DFT results

At the r2SCAN level, the sodium copper osmium oxide Na3Cu2OsO6 (space group C2/m) shows a maximum local magnetic moment of 1.29 μ_B, a μ_0M of 0.00 T and an E(lowest non-FM order) − E(FM) of -137 meV per magnetic atom. According to PBEsol+DMFT at 600 K, the chromium oxide CrO (space group P4_2/mmc) (double counting: following, kelvin: 600) has a proportion of states on the magnetic ions at the poorer edge of the DMFT band gap, defined as 0 if the gap is absent or set by a broad band of 65 %. According to r2SCAN, NiAs-type TiSb has an average volume per atom of 22.0 Å³ per atom. In experiments on it, the volume is 22.91 Å³/atom (diffraction). At the r2SCAN level, Li3La3Sb4 (space group I-43d) shows a formation enthalpy of -1.04 eV/atom. At the r2SCAN level, the calcium lutetium silver sulfide CaLu2Ag2S5 (space group R3m) shows a D_calc of 5.63 g/cm3, an E_compound − E_competing phases of 22 meV atom⁻¹ and a cohesive energy E_c of 4.80 eV/atom. According to r2SCAN, the lutetium nickel indium silicide LuNi4InSi (space group F-43m) has an average volume per atom of 17.1 Å³ per atom. According to r2SCAN+U, LiNiFe2O4 (space group P-1) has a total magnetic moment per atom of 0.88 μB/atom. At the r2SCAN+D4 level, TaTe2 (space group P-3m1) shows an average volume per atom of 27.9 Å³ per atom. Measurements on TaTe2 (C2/m) find a volume of 26.32 Å³/atom (diffraction). According to r2SCAN+U, CoCrO4 (space group Cmcm) has a current spin polarization along the optimal direction of 0.0 %, a maximum altermagnetic splitting ΔE_max of 0.00 eV, a mean altermagnetic band splitting of 0.000 eV and an E(lowest non-altermagnetic order) − E(lowest altermagnetic order) of -1.3 meV per magnetic atom. At the HSE06+D3 level, the bismuth selenide Bi2Se3 (space group P2_1/m) shows a theoretical smallest direct gap of 1.05 eV and a D_calc of 8.00 g/cm3. Experiment gives Bi2Se3 (paraguanajuatite, R-3m) a density of 7.68 g/cm³ (single crystal). Experiment gives Bi2Se3 (rhombohedral, R-3m) a band gap of 0.3 eV (single crystal). At the r2SCAN+rVV10 level, the uranium vanadium antimonide U3VSb5 (space group P6_3/mcm) shows a total magnetic moment per atom of 1.10 μB/atom. According to HSE06, Pt2PI (space group P-4m2) has a theoretical smallest direct gap of 0.17 eV.